First-principles data

r²SCAN gives Al2TaNb in Cmmm (remark: without LO-TO splitting) a maximum zone-center phonon frequency (no LO-TO splitting) of 335 cm⁻¹. DFT-LDA gives SnNi6Sb in P-6m2 an average volume per atom of 12.1 Å³/atom. PET-OMat-S (machine-learned potential) gives GeSiO4 in Cmmm (under an applied pressure of 9 GPa) an average volume per atom of 8.6 Å³/atom. TM gives RuHfZr4 in P4/mmm an electronic DOS in a window of about ±0.2 eV centered on the Fermi energy of 1.030 states/eV per atom. GGA-PBEsol predicts that RhPt5 in C2/m has a bulk modulus K of 290 GPa. GGA-PBEsol predicts that Mg3BaSe4 in P63/mmc has a theoretical VBM–CBM gap of 1.60 eV. GGA-PBEsol predicts that BiInRb2I6 in R3 (under an applied pressure of 1 GPa) (remark: without LO-TO splitting) has a maximum zone-center phonon frequency (no LO-TO splitting) of 117 cm⁻¹. When unstrained ZrS (P4/nmm) is measured, the volume is 19.88 Å³/atom (diffraction). rSCAN gives zirconium monosulfide in P4/nmm ((110) in-plane biaxial strain of +0.8%) an average volume per atom of 18.2 Å³/atom. PET-OMat-S (machine-learned potential) gives RuNbTi3 in R3m an E_form of -0.29 eV atom⁻¹. In experiments on Fe3N (P6322), the volume is 10.58 Å³/atom (diffraction). GGA-PBEsol predicts that ε-triiron nitride has an average volume per atom of 9.6 Å³/atom. GGA-PBEsol gives Al5P3Sb2 in I-4m2 an average volume per atom of 23.7 Å³/atom. r²SCAN predicts that AlZnScO4 in R3m (remark: doubtful) has a directional harmonic mean hole mass ⟨1/mh*⟩⁻¹ of 1.857 m0.